- Zn$_3$MnFe$_8$O$_{16}$ (R3m, rhombohedral): r2SCAN+U, with HSE06's ε∞ maximum longitudinal piezoelectric voltage coefficient 2.9 mV m/N, max. k_t² 0.0 %, maximum thickness-shear mode (TSM) coupling k² 0.0 %, maximum energy harvesting figure of merit e$_{31}$,f²/ε 0.0 GPa
- Sr2GeSe4 (Ama2), temperature: 300: HSE06 highest principal lattice thermal conductivity at 300 K from the Peierls–Boltzmann equation with the HSE06 hybrid functional 0.45 W/m-K, average lattice thermal conductivity without isotope scattering at 300 K from the Boltzmann transport equation using HSE06 0.40 W/m-K, relative contribution of four-phonon processes to the scattering of heat-carrying modes at 300 K, from the Boltzmann transport equation with HSE06 25.2 %, mean free path above which phonons carry half of the heat at 300 K (Boltzmann transport, HSE06) 1.3 nm, phonon thermal conductivity along a at 300 K from the BTE with HSE06 force constants 0.37 W/m-K, lattice thermal conductivity κ$_b$ at 300 K from HSE06 BTE calculations 0.33 W/m-K
- CdAlBiTe (R3m), temperature: 300, mass of: Bi, mass: 53.0: Boltzmann equation in the hybrid HSE06, with Bi's mass set to 53 average lattice thermal conductivity at 300 K from the Boltzmann transport equation (HSE06, mass of one element changed) 7.37 W/m-K, phonon thermal conductivity κ$_{ph}$ in the best heat-conducting direction at 300 K from HSE06 Boltzmann transport, with the mass of one atomic species altered 7.76 W/m-K, lattice thermal conductivity along the least conductive direction at 300 K (BTE, HSE06, atomic mass of one element changed) 6.58 W/m-K, lattice thermal conductivity anisotropy ratio κ$_{max}$/κ$_{min}$ at 300 K (BTE, HSE06, one element's mass changed) 1.18, HSE06-BTE mean phonon thermal conductivity κ$_{ph}$ at 300 K with no isotope disorder and the mass of one element substituted 7.51 W/m-K, mean relative phonon linewidth at 300 K (BTE, HSE06, one element's mass changed) 0.98 %
- Ho$_2$Sc$_3$Se$_6$ (C2/m, monoclinic): r²SCAN electrical resistivity due to phonon scattering at 300 K in the direction of highest conductivity, calculated with r²SCAN 29.39 micro-ohm cm
- Hf$_3$ZnO (Cmcm, orthorhombic): the bands' velocities (r2SCAN, with PBEsol's spin-orbit correction) unscreened plasma frequency ω$_p$ from the r²SCAN functional 3.73 eV
- CaNiRuB$_2$ (I$\bar{4}$m2, tetragonal): r²SCAN intermediate principal plasma energy normalized to the largest 1, integrated solar absorptance A$_{sol}$ of an optically flat surface 50 %, visible light transmittance of a film 10 nm thick 34 %, plasmonic FOM (−Re ε/Im ε) at 633 nm 0.00, reflectance (633 nm) 46 %, reflectance difference between polarizations at 633 nm 25 points
- behoite (Be(OH)$_2$): HSE06 calculated smallest direct band-gap energy E$_g$,dir 7.49 eV
- Nb2O4F (P21/c): r2SCANh formation energy -2.8 eV atom⁻¹
- monazite-type YPO$_4$: r²SCAN calculated band gap 6.4 eV; vs experiment: YPO4 (I41/amd): optical gap 8.55 eV (powder, 7 K, exciton peak in VUV luminescence excitation spectrum)
- HfNiAu (I4mm, tetragonal): r²SCAN net transport spin polarization along the majority-spin direction 0.00 %, minimum directional plasma frequency 3.65 eV, largest plasma energy ħω_p along any direction 4.73 eV, ρλ 15.5 10⁻¹⁶ Ω m², ρλ figure of merit along the optimum axis 14.0 10⁻¹⁶ Ω m², resistivity–mean free path product along the least favorable axis 19.6 10⁻¹⁶ Ω m²
- RbBiS2 (R-3m): r2SCAN+rVV10 magnetic moment per atom 0.0 Bohr magnetons per atom
- La$_3$TeS$_2$(10$\bar{1}$2) surface (P$\bar{3}$m1, trigonal): r2SCAN+rVV10 surface energy per unit area 0.7 J/m²
- Zr$_3$Rh$_3$Al (Cmcm, orthorhombic): isotropic Eliashberg theory in r2SCAN superconducting T$_c$ within the isotropic approximation to Eliashberg theory 2.4 K
- Zr$_2$CBi (P6$_3$/mmc, hexagonal): the bands' velocities (r2SCAN, with PBEsol's spin-orbit correction) bare plasma frequency from the r2SCAN functional, after any correction for spin-orbit effects 5.24 eV
- GdRuGa3 (Pm-3m), (111) surface: r2SCAN+rVV10 surface energy per unit area 1.8 J/m²
- DyNi2Ga (Pna21), spin-orbit: if heavy: r²SCAN phonon-limited resistivity at 300 K along the most conductive direction (r2SCAN, with any spin-orbit correction) 72.21 micro-ohm cm, resistivity along the most resistive direction divided by that along the least resistive (r²SCAN, any spin-orbit correction included) 2.00, Ziman resistivity ρ$_e$-ph at T = 77 K (r²SCAN plus SOC correction, if any) 17.92 micro-ohm cm, relative increase in electron-phonon resistivity with temperature at 300 K in r²SCAN (spin-orbit correction included, if any) 0.355 % per K, τ$_{Drude}$ (300 K, r2SCAN, SOC-corrected where applicable) 8.8 fs, unscreened plasma frequency ω$_p$ from the r²SCAN functional 2.34 eV
- Li$_5$InS$_4$ (Pmmn, orthorhombic): HSE06 calculated smallest direct band-gap energy E$_g$,dir 4.01 eV
- FeIrO$_4$ (I4$_1$md, tetragonal): r2SCAN+U largest atom-resolved magnetic moment 3.89 Bohr magnetons, μ$_{0M}$ 0.00 T, abs((N_↑ − N_↓)/(N_↑ + N_↓)) at E$_F$ 0.00 %, energy change from FM to the most stable non-FM ordering -44 meV per magnetic atom
- AgMg$_2$InSe$_4$ (Cm, monoclinic): MPB, on r2SCAN with the gap of HSE06 minimum center-to-center spacing of two waveguides at a wavelength of 1310 nm 1451 nm
- La$_3$Mg$_7$Tl$_4$(123) surface (Immm, orthorhombic): r²SCAN work function φ 3.6 eV
- Hf$_2$Pd(110) surface (I4/mcm, tetragonal): r²SCAN surface energy per unit area 2.0 J/m²
- Cu3V4O12 (Im-3): r2SCAN, for the best-conducting or the mean polarisation (remark: above a zero of ε1 at 0.88 eV that is too damped to count) ħω_p of the lowest plasmon (most conductive polarisation or polarisation average) 11.73 eV
- CuGaTeSe (Pmm2): r²SCAN K$_0$ 61 GPa
- Sr$_2$Au$_2$Sn (P4/mbm, tetragonal): r²SCAN magnetic moment per atom 0.0 Bohr magnetons per atom
- ThPt$_3$B (P4mm, tetragonal): the bands' velocities (r2SCAN, with PBEsol's spin-orbit correction) unscreened plasma frequency ω$_p$ from the r²SCAN functional 4.17 eV
- Ti3VC4 (R-3m): r²SCAN K$_0$ 278 GPa
- Ba$_3$Ge$_2$N$_2$ (P2$_1$/m, monoclinic): r2SCAN+rVV10 magnetic moment per atom 0.0 Bohr magnetons per atom
- CdAlSbSe(11$\bar{2}$0) surface (R3m, rhombohedral): r²SCAN ionization potential (IP) 5.3 eV
- MgAl2Ge2 (P-3m1): optB86b-vdW calculated band gap 0.0 eV
- ordered ZrSe$_{1.5}$S$_{1.5}$ (Pm, monoclinic): r2SCAN+rVV10 (remark: without LO-TO splitting) highest optical phonon frequency at Γ 528 1/cm
- Ba$_2$Sc$_2$O$_5$(110) surface (Pbam, orthorhombic): r²SCAN surface energy per unit area 0.8 J/m²
- AgZnInSe$_3$ (Cm, monoclinic): r2SCAN+rVV10 lattice thermal conductivity along the most conductive direction at 300 K (BTE, r2SCAN) 1.58 W/m-K